DFT results

Within AM05, Heusler MnRh2Ge [Fm-3m] is found to have a minimum optical phonon frequency ω_min at the Γ point (imaginary modes negative) of 165.2 1/cm. FeCoPtNi [Pmmm] (+2% uniaxial strain along [010], other dimensions held) was studied in GGA-PBEsol, where its near-Fermi-level density of states (DOS, window half-width ≈ 0.2 eV) equals 0.728 states/eV per atom, its spin polarisation of the electronic states near the Fermi level equals -45.39 %, its largest on-site spin moment equals 2.868 μB and its uniaxial normal stress (compression negative) equals 6.248 GPa. Within GGA-PBE, wurtzite ZnS [P63mc] (+1.5% uniaxial strain along [1-100]) is found to have an electron band mass of 0.17 m₀. As measured, unstrained ZnS (P63mc) has an electron mass of 0.28 m_e (experimental value quoted from Madelung's 1992 compilation). tetragonal TiSiN [I41md] (-0.8% biaxial strain in the (001) plane) was studied in r2SCAN meta-GGA, where its calculated band-gap energy equals 0.0 eV. trigonal Ti4S7Se [P3m1] was studied in r2SCAN+D3(BJ), where its formation energy equals -1.5 eV atom⁻¹. Within GGA-PBE, orthorhombic TiNbVN3 [Imm2] is found to have a formation energy of -1.2 eV atom⁻¹. tetragonal InLiO [P4/mmm] (+0.5% biaxial strain in the (001) plane) was studied in r2SCAN meta-GGA (remark: without LO-TO splitting), where its highest Γ-point phonon frequency equals 379 1/cm. orthorhombic LiAgH2 [Pmn21] was studied in GGA-PBE, where its reciprocal of the direction-averaged inverse hole effective mass equals 0.401 m₀, its polycrystalline shear modulus in the Voigt-Reuss-Hill approximation equals 22.16 GPa, its Hill Young's modulus EH equals 56.94 GPa, its Poisson's ratio (Hill) equals 0.285 and its longitudinal wave speed cL in a polycrystal equals 4.026 km/s. Within GGA-PBE, Ag2Cu3NiSn2 [Pm] (-1.5% uniaxial strain along [010]) is found to have a near-Fermi-level density of states (DOS, window half-width ≈ 0.2 eV) of 0.407 states/eV per atom, a total energy per atom referenced to zero strain of 0.774 meV atom⁻¹ and a uniaxial normal stress (compression negative) of -1.075 GPa. Within GGA-PBE, SnGeSi2O8 [P1] is found to have a calculated band-gap energy of 3.2 eV. orthorhombic W2MoN3 [Imm2] was studied in SevenNet-0 (machine-learned potential), where its average volume per atom equals 10 Å^3/atom. monoclinic ScTaO4 [P21] (+0.5% uniaxial strain along [100]) was studied in rev-vdW-DF2, where its calculated minimum vertical band gap equals 3.201 eV.